First-principles data

[DFT (r2SCAN)] FeGe in C2/m: net magnetization = 1.14 μ_B/atom; vs measured: FeGe (cubic B20, P213): saturation moment per atom 0.5 μB
[DFT (r2SCAN)] warwickite-type MgScO(BO3), gap: G0W0, wavelength: 589, thickness: 500: calculated Kane energy parameter of the lowest vertical band-to-band transition = 0.09 eV
[DFT (r2SCAN)] ScHfSi2 in Amm2, orthorhombic, (111) surface plane: surface energy = 1.49 J/m2
[r2SCAN+rVV10] SrTh3Bi4 in Cmmm, orthorhombic: K_0 = 64 GPa